DFT results

r²SCAN predicts that tetragonal ScIn (P4/mmm, no. 123) has a G of 40 GPa and a Young's modulus (Y) of 100 GPa.
GGA-PBEsol gives orthorhombic AuGa (Pnma, no. 62) a ΔHf of -0.25 eV per atom.
HSE predicts that monoclinic Sn2SeS (P21/m, no. 11) has a calculated Eg^dir of 1.41 eV.
r2SCAN+U+rVV10 predicts that monoclinic sodium manganese dioxide has a largest site-resolved magnetic moment of 3.32 μB, a magnetization of 0.00 T and an energy advantage of parallel spin alignment over the best alternative arrangement of -50 meV per magnetic atom. Measurements on NaMnO2 (C2/m) find an ordered moment of 2.92 μB (for Mn, neutron powder diffraction).